Calculated properties

Within DFT-r2SCAN, tetragonal intermetallic YZrZn$_{2}$ in P4/mmm, tetragonal is found to have a mean atomic volume of 20 Å^3/atom.
orthorhombic Pb$_{2}$SnS$_{4}$ (lead tin sulfide) in Cmmm, orthorhombic was studied in r2SCAN+rVV10, where its mean atomic volume equals 28 Å^3/atom.
Within DFT-r2SCAN, MgPt5Bi in P4/mmm is found to have a mean atomic volume of 18 Å^3/atom.
YAg3Se3 in R-3 was studied in DFT-r2SCAN, where its mean atomic volume equals 24 Å^3/atom.
monoclinic Na$_{2}$LiGaF$_{6}$ (sodium lithium gallium fluoride) in P2$_{1}$/c, monoclinic was studied in DFT-r2SCAN, where its mean atomic volume equals 11 Å^3/atom.
Within r2SCAN+rVV10, triclinic C$_{18}$H$_{24}$O$_{2}$ in P$\bar{1}$, triclinic is found to have a mean atomic volume of 8 Å^3/atom. When it is measured, the volume is 8.66 Å³/atom (233 K, diffraction).
orthorhombic Ba$_{2}$Zn$_{5}$Si (barium zinc silicide) in Cmcm, orthorhombic was studied in DFT-r2SCAN, where its mean atomic volume equals 23 Å^3/atom.
Hf4O in Fdd2 was studied in DFT-r2SCAN, where its mean atomic volume equals 18 Å^3/atom.
Within DFT-r2SCAN, tetragonal intermetallic VFeCo in I4mm, tetragonal is found to have a mean atomic volume of 12 Å^3/atom.
monoclinic VSe$_{3}$ (vanadium selenide) in P2$_{1}$/m, monoclinic was studied in r2SCAN+rVV10, where its mean atomic volume equals 21 Å^3/atom.
V2Sb in I4/mmm was studied in DFT-r2SCAN, where its mean atomic volume equals 18 Å^3/atom.
Within DFT-r2SCAN, Y8As4PS3 in R-3m is found to have a mean atomic volume of 23 Å^3/atom.
Within DFT-r2SCAN, monoclinic AgBrF in C2/c, monoclinic is found to have a mean atomic volume of 22 Å^3/atom.
Within r2SCAN+rVV10, Cs3K2AgCl6 in C2/m is found to have a mean atomic volume of 33 Å^3/atom.
tetragonal intermetallic Ti$_{8}$CoCu$_{3}$ in P4/mmm, tetragonal was studied in DFT-r2SCAN, where its mean atomic volume equals 15 Å^3/atom.
Within DFT-r2SCAN, Hf4GeP7 in Pm is found to have a mean atomic volume of 17 Å^3/atom.
Within DFT-r2SCAN, monoclinic intermetallic FePt$_{8}$Cu$_{2}$ in C2/m, monoclinic is found to have a mean atomic volume of 14 Å^3/atom.
monoclinic Na$_{3}$B$_{5}$O$_{8}$S in P2$_{1}$/c, monoclinic was studied in DFT-r2SCAN, where its mean atomic volume equals 11 Å^3/atom. Experiment gives it a volume of 11.42 Å³/atom (diffraction).
Within DFT-r2SCAN, Rh2MnSi in Fm-3m is found to have a mean atomic volume of 13 Å^3/atom.
Ba2ZnBi6 in C2/m was studied in r2SCAN+rVV10, where its mean atomic volume equals 32 Å^3/atom.
Within DFT-r2SCAN, LiAgZrSe3 in P21/m is found to have a mean atomic volume of 23 Å^3/atom.
Within r2SCAN+rVV10, monoclinic Ba$_{2}$CuAuN (barium copper gold nitride) in P2$_{1}$/m, monoclinic is found to have a mean atomic volume of 25 Å^3/atom.
Within r2SCAN+U, Bi5FeTi3O15 in P21 is found to have a mean atomic volume of 13 Å^3/atom.
Within r2SCAN+rVV10, rhombohedral Y$_{3}$In$_{3}$HfSe$_{8}$ (yttrium indium hafnium selenide) in R$\bar{3}$m, rhombohedral is found to have a mean atomic volume of 29 Å^3/atom.